With GGA-PBE, we obtain for Li2O4PbTi in I-4m2 a formation energy per atom of -2.00 eV/atom.
When FLaO (R-3m) is measured, the volume is 15.96 Å³/atom (diffraction). Calculations on rhombohedral FLaO with r²SCAN+rVV10 yield an atomic volume of 15.7 Å^3/atom.
With GGA-PBEsol, we obtain for CuS2Zn in C2/m a calculated bandgap of 0.00 eV.
With DFT-LDA, we obtain for Heusler MnNi2Sb a density of states N(E) averaged over approximately E_F ± 0.2 eV of 0.600 states/eV per atom, an average band velocity magnitude at E_F of 4.229 10⁵ m/s, a spin polarisation in the vicinity of the Fermi level of -7.79 % and a highest spin magnetic moment among all atomic sites of 3.436 Bohr magnetons.